GGA-PBE run on RuGe [No. 194] finished: formation energy = 0.25 eV/atom
r²SCAN run on 3C-SiC [F-43m] (remark: doubtful: it includes the strain energy of another functional's geometry) finished: energy relative to the R3m structure = 0.15 meV/atom
PBE0@PBE run on ordered Mg0.5Zn0.5O [No. 156] finished: theoretical band gap = 4.21 eV; vs experimental value: Mg0.5Zn0.5O (alloy, P63mc): band gap 4.5 eV (film)
r²SCAN run on MnCr2O4 [No. 216], +1% (001) biaxial strain finished: largest spin moment on one atom = 3.948 μB
GGA-PBE run on ordered MgGe0.5Si0.5N2 [No. 7], uniaxial [001] strain of +0.75% finished: longest distance from Ge to its first shell of neighbours = 1.883 Å, mean transverse strain = -0.194 %
LDA (VWN) run on AuInCl4 [No. 12] finished: mean electron effective mass = 0.43 m_e
GGA-PBE run on Ag2ScAlO4 [No. 187] finished: theoretical band gap = 1.55 eV
GGA-PBEsol run on Au2Te2Se, sheet finished: work function = 4.79 eV
GGA-PBE run on O3-NaRuO2, uniaxial [0001] strain of -1.5% finished: mean transverse strain = 0.464 %
r²SCAN+rVV10 run on ordered W0.75Mo0.25Te2 [No. 187], uniaxial [11-20] strain of +2.4% finished: theoretical smallest direct gap = 0.888 eV
DFT-LDA run on α-Ta finished: density of states within about 0.2 eV of the Fermi level = 1.280 states/eV per atom, mean Fermi velocity = 6.327 10⁵ m/s
GGA-PBE run on RbMnBr3 [No. 194], spin-restricted finished: energy relative to the ferromagnetic start = 1978 meV per Mn atom
GGA-PBE run on HfZr2Nb2N5 [No. 107], under an applied pressure of 10 GPa finished: theoretical band gap = 0.00 eV
PBE+D3(BJ) run on W2S3Se [P3m1] finished: static dielectric constant = 12.2
PBE+U run on ordered PbZr0.5Ti0.5O3 [No. 123], Pmmm initial structure finished: energy relative to the P4/mmm structure = 0.00 meV/atom
PET-OMat-S (machine-learned potential) run on Ru2Co2Cu3Al7 [No. 99], +2.4% (001) biaxial strain finished: energy relative to the unstrained cell = 9.048 meV/atom, mean in-plane stress, positive in tension = 4.884 GPa
MACE-MPA-0 (machine-learned potential) run on spinel CoFe2O4 [No. 227] finished: volume = 11.4 Å³/atom
GGA-PBEsol run on In2GaPAs2 [Cm], +1% biaxial strain in the (001) plane finished: volume = 25.6 Å³/atom
DFT-LDA run on Mn2Fe3Pt3 [Pmm2] (remark: doubtful: it includes the strain energy of another functional's geometry) finished: formation energy = -0.08 eV/atom
rigid-ion Morse (force field) run on ordered Sn0.5Ge0.5O2 [No. 88] finished: volume = 10.9 Å³/atom
DFT-LDA run on 6R-TaS2 [No. 160], R3m starting geometry (form 2) (remark: doubtful: it includes the strain energy of another functional's geometry) finished: formation energy = -1.23 eV/atom; vs experimental value: TaS2 (P63/mmc): formation enthalpy -354 kJ/mol (powder, Kubaschewski's thermochemical tables)
GGA-PBE run on BiSbN2Cl2 [Cmmm] finished: theoretical band gap = 0.00 eV
SevenNet-l3i5+D3(BJ) (machine-learned potential) run on Mg2SnGeO6 [R3] finished: lowest optical phonon at the zone centre (negative if imaginary) = 198.6 cm⁻¹
GGA-PBE run on TaRu2Ag [Fm-3m], at 20 GPa finished: theoretical band gap = 0.00 eV